tetragonal AgLi [I4<sub>1</sub>/amd, no. 141]; GGA-PBE; N(E) within ~0.2 eV of E<sub>F</sub> 0.319 states/eV per atom; average electron speed at the Fermi level 8.909 10⁵ m/s; isotropically averaged Drude plasma energy 6.760 eV; basal-plane Drude plasma energy ħω_p 6.155 eV; ħω_p,c 7.830 eV; ρ × λ (directional average) 10.67 10⁻¹⁶ Ω m²
B2 AlRh [Pm-3m, no. 221], under uniaxial strain of -0.5% in the [111] direction; GGA-PBEsol; N(E) within ~0.2 eV of E<sub>F</sub> 0.257 states/eV per atom; average electron speed at the Fermi level 5.272 10⁵ m/s; isotropically averaged Drude plasma energy 4.928 eV; basal-plane Drude plasma energy ħω_p 4.939 eV; ħω_p,c 4.905 eV; ρ × λ (directional average) 16.86 10⁻¹⁶ Ω m²
CaF2 [Fm-3m], at 2 GPa; GGA-PBEsol; m<sub>e</sub>* 0.57 mₑ
InB3N4 [P-43m], +0.75% biaxial strain in the (001) plane; HSE06@PBE; calculated bandgap energy 4.54 eV
tetragonal Ir<sub>2</sub>TaTi [P4/mmm, no. 123]; GGA-PBE (remark: doubtful: it includes the strain energy of another functional's geometry); formation energy from the elements -0.73 eV/atom
AlB2-type B<sub>2</sub>Mg; revPBE; N(E) within ~0.2 eV of E<sub>F</sub> 0.232 states/eV per atom; average electron speed at the Fermi level 8.384 10⁵ m/s
B1 SbSc; GGA-PBEsol; N(E) within ~0.2 eV of E<sub>F</sub> 0.184 states/eV per atom; average electron speed at the Fermi level 7.014 10⁵ m/s; modulus of rigidity (Hill average) 37.16 GPa; polycrystalline Young's modulus (Hill) 95.14 GPa; C<sub>11</sub> 169.0 GPa; C<sub>12</sub> 23.62 GPa
monoclinic Al<sub>2</sub>Cu<sub>3</sub>GaO<sub>6</sub> [C2/m, no. 12]; r2SCANh (remark: doubtful: it includes the strain energy of another functional's geometry); excess enthalpy over a mechanical mixture of R-3m CuGaO<sub>2</sub> and R-3m CuAlO<sub>2</sub> 5.891 meV atom⁻¹
tetragonal BaO<sub>2</sub> [I4/mmm, no. 139], under biaxial strain of +2.4% in the (001) plane; GGA-PBEsol; energy difference ΔE with respect to the unstrained lattice 9.162 meV atom⁻¹; mean biaxial stress (tension positive) 3.856 GPa
tetragonal ordered Sc<sub>0.5</sub>Al<sub>0.5</sub>N [P4/nmm, no. 129]; r²SCAN; lattice parameter a 3.081 Å; lattice parameter c 8.440 Å; crystallographic density D<sub>x</sub> 4.143 g/cm^3; mean nearest-neighbour distance 2.007 Å; min. Sc–1NN distance 2.130 Å; longest Sc–neighbour distance in the first coordination sphere 2.335 Å
T2-Al<sub>2</sub>C<sub>2</sub>Mg; GGA-PBEsol; C<sub>13</sub> 48.39 GPa; C<sub>33</sub> 228.3 GPa; C<sub>44</sub> 89.32 GPa; Poisson's ratio (Voigt–Reuss–Hill average) 0.221; longitudinal sound velocity v<sub>l</sub> (polycrystalline) 9.424 km s⁻¹; isotropic aggregate V<sub>S</sub> 5.642 km s⁻¹
orthorhombic B<sub>2</sub>Ru; GGA-PBEsol; electrical resistivity at 300 K 29.9 micro-ohm cm; vs observed: resistivity 22.5 μΩ cm (orthorhombic layered, puckered boron honeycomb, 315 K, electrical transport)